Calculated properties

We ran PBE+D3 on InGa2AlO6 (R3, rhombohedral) (+1% biaxial strain parallel to (0001), zero out-of-plane strain) and found that its calculated E_gap is 2.17 eV.
We ran PET-OMat-S (machine-learned potential) on Li3CaMnAs3 (R-3, rhombohedral) and found that its heat of formation is -0.57 eV/atom.
We ran rSCAN on tetragonal SrC2 (I4/mmm) and found that its average volume per atom is 19.0 Å³/atom. In the lab, it shows a volume of 19.09 Å³/atom (diffraction).
We ran DFT-PBEsol on Ni4FeRu3 (R-3m, rhombohedral) (under 7.5 GPa) and found that its net spin moment is 0.52 μB/atom.
When Mg6S2Se3Te (P3m1, trigonal) is calculated with DFT-PBEsol, the directionally averaged hole effective mass (harmonic mean) is 0.469 m_e, the G_Hill is 14.76 GPa, the Hill-averaged Young's modulus is 40.16 GPa, the elastic stiffness c11 is 70.27 GPa and the elastic stiffness c12 is 40.41 GPa.
When CdHg5S3Te3 (P3m1, trigonal) is calculated with Stillinger-Weber (force field) (remark: without LO-TO splitting), the highest phonon wavenumber at q = 0 (without LO–TO splitting) is 329 1/cm.
When Cd5Se4Te (I-4m2) is calculated with PBEsol+D3(BJ), the average volume per atom is 28.4 Å³/atom.
We ran LDA+SOC on WMoTe4 (P-6m2, hexagonal) and found that its conduction-band effective mass is 0.45 m_e.
We ran HSE06@PBE on B2 KBr (under 8 GPa) and found that its calculated lowest direct band-gap energy E_dir is 6.283 eV. Measurements on KBr (Fm-3m) at ambient pressure find a band gap of 7.4 eV.
When cubic BaZrO3 is calculated with DFT-PBEsol, the average volume per atom is 14.6 Å³/atom. Experimentally, BaZrO3 (Pm-3m) has a volume of 14.73 Å³/atom (diffraction).
We ran r²SCAN+rVV10 on PbSe2O5 (P21/c, monoclinic) (-1% strain applied along the [010] axis) and found that its conduction-band effective mass is 1.64 m_e.
We ran DFT (r2SCAN) on tetragonal Ruddlesden-Popper Sr3Hf2O7 (I4/mmm) (-0.8% biaxial strain in the (001) plane) and found that its conduction-band effective mass is 0.51 m_e.
We ran DFT (r2SCAN) on InAlO3 (R3m, rhombohedral) (remark: doubtful: it includes the strain energy of another functional's geometry) and found that its heat of formation is -2.57 eV/atom.
We ran DFT-PBE on Ga3As2Bi (I-4m2, tetragonal) and found that its G_Hill is 28.18 GPa, its Hill-averaged Young's modulus is 71.02 GPa, its elastic stiffness c11 is 89.79 GPa, its elastic stiffness c12 is 24.39 GPa, its elastic stiffness c13 is 34.48 GPa and its elastic stiffness c33 is 77.92 GPa.
We ran DFT-PBE on filled skutterudite EuOs4Sb12 and found that its unit cell dimension a is 9.433 Å, its ρ is 9.393 g/cm³ and its avg. NN distance r_NN is 2.707 Å. As measured, it has a = 9.319 Å (X-ray diffraction).
When Ge5Sn (I-4m2, tetragonal) (+0.75% strain applied along the [001] axis) is calculated with DFT-PBE, the average volume per atom is 26.1 Å³/atom.
When MgB2ZrO6 (R-3, rhombohedral) (-2.25% biaxial strain parallel to (0001), zero out-of-plane strain) is calculated with DFT-PBE, the calculated lowest direct band-gap energy E_dir is 4.331 eV.
We ran DFT-PBEsol on SnGeO4 (Cmmm) (+1.8% shear strain between [001] and [010]) and found that its calculated E_gap is 0.93 eV.
We ran EAM (force field) on B2 CoAl (Pm-3m, cubic) (under 6 GPa) and found that its average volume per atom is 10.6 Å³/atom.
When BiFe2AlO6 (R3, rhombohedral) (-1.5% biaxial strain parallel to (0001)) is calculated with DFT-PBE, the net spin moment is 0.00 μB/atom.
When In3Al2BP6 (Cm, monoclinic) is calculated with DFT-PBE, the ρ is 3.799 g/cm³, the avg. NN distance r_NN is 2.298 Å, the unit cell dimension a is 20.68 Å, the b is 3.906 Å, the c lattice constant is 6.441 Å and the lattice parameter β (conventional cell) is 90.11 °.
We ran DFT-PBE on SnWO5 (Pm, monoclinic) and found that its average volume per atom is 13.8 Å³/atom.
When PtPdAu2 (P2/m, monoclinic) (+1% strain applied along the [001] axis) is calculated with DFT-PBE, the unit cell dimension a is 4.957 Å, the b is 2.855 Å, the c lattice constant is 5.013 Å, the ρ is 17.33 g/cm³, the avg. NN distance r_NN is 2.855 Å and the minimum distance from Pt to its nearest neighbors is 2.855 Å.
We ran DFT-PBEsol on IrRu3 (Pm-3m, cubic) (remark: without LO-TO splitting) and found that its highest phonon wavenumber at q = 0 (without LO–TO splitting) is 166 1/cm.
We ran DFT-PBEsol on Au2PbPSb (Amm2, orthorhombic) and found that its average volume per atom is 25.2 Å³/atom.
We ran DFT-PBE on La2MoSbSe2 (P-4m2) (at 1 GPa) and found that its mean density of states in a window of roughly ±0.2 eV centred on E_F is 0.798 states/eV per atom.
When LaFePtGe2 (I-4m2, tetragonal) (+1.5% biaxial strain parallel to (001)) is calculated with DFT-PBE, the unit cell dimension a is 4.386 Å, the c lattice constant is 10.09 Å, the ρ is 9.156 g/cm³, the avg. NN distance r_NN is 2.670 Å, the minimum distance from Ge to its nearest neighbors is 2.503 Å and the longest Ge bond length in the first coordination shell is 2.633 Å.
We ran optB88-vdW on CdSn2MgO4 (P4mm) and found that its directionally averaged hole effective mass (harmonic mean) is 1.151 m_e.
We ran DFT-PBEsol on NaLiTe2 (P63/mmc, hexagonal) (+0.75% biaxial strain parallel to (0001)) and found that its average volume per atom is 27.8 Å³/atom.
We ran PET-OMat-S (machine-learned potential) on a sheet of SnS (-1.5% biaxial strain in its plane) and found that its E(ε) − E(0) is 2.973 meV/atom and its mean normal membrane stress (tension positive) is -0.757 N/m.
When AuN2 (Fmmm, orthorhombic) is calculated with DFT (LDA), the average volume per atom is 13.4 Å³/atom.
We ran DFT-PBEsol on Ta (Im-3m) and found that its mean density of states in a window of roughly ±0.2 eV centred on E_F is 1.305 states/eV per atom, its Fermi-surface average of v_F is 6.148 10⁵ m/s, its G_Hill is 72.23 GPa, its Hill-averaged Young's modulus is 194.5 GPa, its elastic stiffness c11 is 291.4 GPa and its elastic stiffness c12 is 170.9 GPa. As measured, it has a shear modulus of 70 GPa, a Young's modulus of 180 GPa (grade Ta-GS), a C11 of 267 GPa (bcc, single crystal, 298 K) and a C12 of 161 GPa (single crystal, 300 K).